Computed values

Calculations on TeO2 (P2_12_12_1) with r2SCAN+D4 yield an E_f of -1.10 eV per atom. In experiments on TeO2 (P41212), the formation enthalpy is -322.7 kJ/mol.
Calculations on SrCaSn (Pnma) (temperature: 300, doping: 18) with a constant relaxation time in r2SCAN with spin-orbit coupling yield a thermopower at 300 K for electron doping of 10¹⁸ cm⁻³ within the constant scattering time approximation of -365 uV/K and a thermopower at 300 K for hole doping of 10¹⁸ cm⁻³ within the constant scattering time approximation of 475 uV/K.
Calculations on AlZr5Sb2 (I4/mcm) with r2SCAN+rVV10 yield a density ρ of 7.05 g cm⁻³, a decomposition energy ΔE_d (compound minus competing phases) of -47 meV/atom, a cohesive energy of the solid of 5.68 eV per atom and a total density of states (TDOS) at E_F of 0.52 per eV per atom.
Calculations on Tl4SiO4 (I4_1/a) with G0W0 from r2SCAN (with r2SCAN's spin-orbit coupling added) yield a calculated lowest direct G₀W₀ quasiparticle gap including SOC of 3.82 eV and a calculated direct QP gap minus fundamental QP gap (G_0W_0, SOC included) of 0.07 eV.
With linear response in PBEsol, we obtain for ThZnGa (P-6m2) an electron-phonon coupling parameter λ_el-ph of 0.73.
Calculations on SrTl2F4 (I4/mmm) with HSE yield an electronic dielectric constant of 2.82, a minimum optical vibrational frequency of 36 cm⁻¹ and a frequency of the highest phonon mode of 349 cm⁻¹.
With r²SCAN, we obtain for weberite-type NbSm3O7 (C222_1) a volume of 14.1 Å³/atom.
With anisotropic Eliashberg theory in PBEsol, we obtain for AgSeS (Pmn2_1) a critical temperature within the anisotropic Migdal–Eliashberg formalism of 1.7 K.
Calculations on K2AuBi (Cmcm) (temperature: 600, doping: 19) with a constant relaxation time in r2SCAN yield an n-type Seebeck coefficient S (10¹⁹ cm⁻³, 600 K, CRTA) of -310 uV/K and a S (p = 10¹⁹ cm⁻³, T = 600 K, constant τ) of 539 uV/K.
Calculations on Au3NaRb2Sb2 (R-3m) with r2SCAN+rVV10 yield a lowest Γ-point optical vibrational wavenumber of -62 cm⁻¹ and a highest Γ-point phonon frequency including LO–TO splitting of 194 cm⁻¹.
With r²SCAN, we obtain for MgCa2N2 (Cmc2_1) a total magnetic moment per atom of 0.00 Bohr magnetons per atom.
With r2SCAN+rVV10, we obtain for Zn2P2S6 (C2/m) a sliding energy barrier of 1.16 meV/Å² and a sliding barrier ΔE_slide (larger value if there are two inequivalent gaps) of 1.16 meV/Å².